DFT results

Compound	Space group	System	Method	Remark	Result	observed
vanadium niobium sulfide (VNbS4)	#187	-	LDA	doubtful: it includes the strain energy of another functional's geometry	E_form -1.13 eV per atom	-
h-BN	P63/mmc	+3% biaxial strain in the (0001) plane	HSE06@PBE	-	calculated band gap E_g 4.56 eV	unstrained BN (hexagonal, P63/mmc): band gap = 6.4 eV (approximate)
indium gallium aluminum phosphide (InGaAlP3)	#44	(001) biaxial strain, ε = +1%	PBE	-	lattice parameter a 4.030 Å; b lattice parameter 4.036 Å; c 16.84 Å; D_calc 3.692 g/cm3; average nearest-neighbour interatomic distance 2.431 Å; shortest Al nearest-neighbour distance 2.400 Å	-
Cu3AsSe4	I-42m	-0.75% biaxial strain in the (100) plane	PW91	-	calculated band gap E_g 0.00 eV	unstrained Cu3AsSe4 (I-42m): band gap = 0.88 eV (298 K)
silicon diselenide	#152	(0001) biaxial strain, ε = -1%	PBEsol	-	cell volume per atom 24.2 Å³ per atom	unstrained SiSe2 (Ibam): volume = 28.25 Å³/atom (diffraction)
TiZrHfPb3O9	#156	(0001) biaxial strain, ε = +1%	revPBE	-	cell volume per atom 14.5 Å³ per atom	-
WGeSi2O8	C2/m	-	PET-MAD-S 1.6 (machine-learned potential)	-	bulk modulus K 257 GPa	-
ordered LiTa0.5Nb0.5O3	#5	uniaxial strain ∥ [010]: +3.6%, transverse dimensions constant	HSE06@PBE	-	calculated lowest direct bandgap 5.764 eV	-